First-principles data

We ran DFT (PBEsol) on AgCuSn in I4/mmm and found that its V/N is 17.5 Å3/atom.
We ran DFT (PBE) on Ga2Al2N3Sb in Pm (on the lattice of Ga2Al2N3As) and found that its calculated band-gap energy is 0.00 eV.
We ran HSE06@PBE on γ-Si3N4 in Fd-3m and found that its calculated minimum direct energy gap is 4.689 eV. In the lab, Si3N4 (Fd-3m) shows a band gap of 5.05 eV.
We ran DFT-LDA on Ga6SbBi5 in #25 (+1.6% [100] uniaxial strain) and found that its density of states within about 0.4 eV of the Fermi energy is 0.107 states/eV per atom.